How well do first-principles methods describe K2MnF5·H2O (P21/m)?

### Density
| source | value | notes |
|---|---|---|
| experiment | 2.79 g/cm³ | X-ray density |
| experiment | 2.71 g/cm³ | 298 K, pycnometry |
| experiment | 2.75 g/cm³ | flotation |
| r2SCAN+U | 2.79 g/cm³ | calculated |

### Volume
| source | value | notes |
|---|---|---|
| experiment | 13.51 Å³/atom | diffraction |
| r2SCAN+U | 13.34 Å³/atom | calculated |

### Curie-Weiss temperature
| source | value | notes |
|---|---|---|
| experiment | -295 K | Curie-Weiss fit, high-temperature region, magnetic susceptibility |
| r2SCAN+U | -143 K | calculated |